DFT results

Hf6CoBi2 in P-62m, +1.5% biaxial strain in the (0001) plane
functional: PBE
cell volume per atom: 22.0 Å³/atom

ordered Sc0.25Ga0.75N in Pm, no. 6
functional: r2SCAN
average of the 4 shortest interatomic distances from the Ga site: 1.968 Å

Mn2PtPd5 in P4/mmm, no. 123, +0.8% biaxial strain parallel to (110)
functional: PBEsol
strain component in the direction normal to (110): -0.644 %

ordered Sn0.25Ge0.25Si0.5O2 in Imm2, no. 44, uniaxial strain ∥ [010]: +1%
functional: rigid-ion Morse (force field)
strain energy: 1.114 meV atom⁻¹
uniaxial stress (tension positive): 3.714 GPa

wurtzite boron monophosphide in P63mc, no. 186
functional: GFN1-xTB (tight binding)
cell volume per atom: 12.0 Å³/atom
measured: BP (F-43m): volume 11.77 Å³/atom (diffraction)

BaLaBiCl8 in C2, no. 5
functional: PBEsol0
calculated minimum direct band gap: 5.050 eV

TiTa2Al9 in Fmmm, no. 69, +1.5% biaxial strain in (001), no Poisson relaxation
functional: r2SCAN
calculated bandgap energy: 0.00 eV

ordered Sn0.1Si0.4Ge0.5 in I-4m2, no. 119, uniaxial strain ∥ [110]: -1%
functional: PBEsol
strain energy: 0.719 meV atom⁻¹
uniaxial stress (tension positive): -0.954 GPa